Calculated properties

Formula, Symmetry, Functional, Atomic volume [Å3/atom], measured
monoclinic BaSe12Sr3Zr4, Pm, DFT-r2SCAN, 26.6, -
cubic Mg2PRh3, P4_132, DFT-r2SCAN, 14.9, -
monoclinic La2NiO6Pt, P2_1/c, DFT-r2SCAN, 12.4, -
orthorhombic Pb2S5Sb2, Pnma, HSE06+D3, 23.7, -
tetragonal CuInMg4, I422, DFT-r2SCAN, 20.7, -
monoclinic SiSnTi, C2/c, DFT-PBEsol, 17.2, -
orthorhombic HfNTi, Pmn2_1, DFT-r2SCAN, 13.8, -
monoclinic Bi2CuFeO6, P2_1/c, r²SCAN+U, 11.7, -
tetragonal Nd4SbTe3, I4/mmm, r²SCAN+rVV10, 32.0, -
tetragonal AlAs3In2, I-4m2, DFT-r2SCAN, 26.4, -
kesterite-type copper magnesium tin selenide, -, DFT-HSE06, 24.3, -
rhombohedral Cd4S3Te, R3m, r²SCAN+rVV10, 27.2, -
rhombohedral BRbS2, R-3c, DFT-r2SCAN, 27.6, volume 26.48 Å³/atom (diffraction)
tetragonal tin ditelluride (SnTe2), I-42d, DFT-r2SCAN, 40.0, -
C6O3N6, P21, r²SCAN+rVV10, 12.5, -
tetragonal Ag2CdSe4Si, I-42m, r²SCANh, 25.6, -